Simulation summary

When SbAsTeSe2 (space group R3m) is calculated with hybrid DFT (HSE06), the calculated least direct gap is 0.48 eV. We ran PET-OMat corrected by r2SCAN, by classical dynamics on GdScO3 (space group Pnma) and found that its mean linear thermal expansion from 300 K to 1200 K in dynamics under a potential corrected by DFT is 10.5 10⁻⁶/K. We ran DFT (r2SCAN) on the (10-1) surface of ScNb2O6 (space group P21/c) and found that its surface energy is 0.97 J/m2. In experiments on La2O3 (P-3m1), the bulk modulus is 113 GPa (powder, high-pressure equation of state). We ran DFT (r2SCAN) on hexagonal La2O3 (space group P-3m1) and found that its bulk modulus is 122 GPa. Experimentally, Mn5SiC (Cmc21) has an ordered moment of 2.42 μB (for Mn, the largest of six sites, at 4 K, by neutron diffraction, on a powder) and a net moment of 0.3 μB/atom (at 3 K, by magnetisation measurements, on a powder). We ran DFT (r2SCAN) on Mn5SiC (space group Cmcm) and found that its largest atomic moment is 3.68 μB, its magnetisation is 0.80 T, its size of the spin polarisation at Fermi level is 24 % and its lead of parallel spins over the best other order is -121 meV per magnetic atom. When indium aluminum phosphide (InAl2P3) (space group Imm2) is calculated with DFT (r2SCAN), the shear modulus is 45 GPa and the Young's modulus is 115 GPa. We ran r2SCAN+rVV10 with independent particles and G0W0's gap on K2ZnTe2 (space group Ibam) (gap: G0W0, wavelength: 589, thickness: 500) and found that its spread of the onset of absorption between polarisations is 0.22 eV, its absorption coefficient at 589 nm is 0.00 per μm, its limiting solar efficiency of a film 500 nm thick is 0.2 %, its electronic permittivity by independent particles is 4.44 and its Abbe number is 15.9. We ran r2SCAN+rVV10 on the (100) surface of CaAs2P (space group P-1) and found that its ionization energy is 3.41 eV. When a (10-10) slab of cobalt copper germanide (Co2CuGe2) (space group P3m1) is calculated with DFT (r2SCAN), the surface energy is 1.35 J/m2. When a (11-2) slab of Fe-Ir compound Fe3Ir2 (space group C2/m) is calculated with DFT (r2SCAN), the surface energy is 2.25 J/m2. When ordered Sr0.5Ca0.5SnO3 (space group P4/mmm) is calculated with hybrid DFT (HSE06), the calculated least direct gap is 4.26 eV. We ran r2SCAN+U on potassium lithium iron oxide (KLi2FeO3) (space group Cmcm) and found that its gain of the lowest order found, collinear or not, over the try's own is 0.0 meV per magnetic atom, its gain of a non-collinear order with the crystal held is 0.0 meV per magnetic atom, its gain of a non-collinear order over the lowest collinear one is 0.0 meV per magnetic atom, its gain of a non-coplanar order over the lowest flat or collinear one is 0.0 meV per magnetic atom, its lead of the lowest order, collinear or not, over parallel spins is 157 meV per magnetic atom and its magnetisation with spins free to turn is 0.00 T.